Simulation summary

According to MACE-MPA-0+D3(BJ) (machine-learned potential), a sheet of Al5InTe3Se3 has a mixing energy relative to isostructural In₂TeSe and Al₂TeSe sheets of 9.390 meV atom⁻¹.
At the GGA-PBEsol level, the Heusler InMnNi₂(110) surface (4.3-Å-thick slab) shows a theoretical band gap of 0.0 eV.
According to HSE06@PBE, a sheet of W₂S₃Se (Pm) (2 monolayers) (remark: doubtful) has an electron affinity of 3.5 eV.
According to MEAM (force field), the Pd(001) surface (Fm3̄m) (11.6-Å-thick slab) has a surface formation energy of 1.7 J/m^2. Experiment gives Pd (fcc, Fm-3m) a mean surface energy of 2.1 J/m².
According to PET-OMAD-S (machine-learned potential), MnP-type PtGe has a formation energy from the elements of -0.5 eV/atom. In experiments on PtGe (Pnma), the formation enthalpy is -90.79 kJ/mol (direct synthesis calorimetry).
According to GGA-PBEsol, the Sn₂CGe(112̄0) surface (P3m1) (7.9-Å-thick slab) has an ionization potential of 4.4 eV.
At the GGA-PBEsol level, the GdKO₂(112̄0) surface (R3̄m) (7.0-Å-thick slab) shows a mean nearest-neighbour distance of 2.293 Å, a slab thickness between the outermost nuclei of 5.497 Å and a min. internuclear distance of 2.135 Å.
At the PW91 level, Ti2GeSi3 (P2) shows a density of electronic states g(E) within roughly 0.4 eV on either side of the Fermi level of 0.353 states/eV per atom.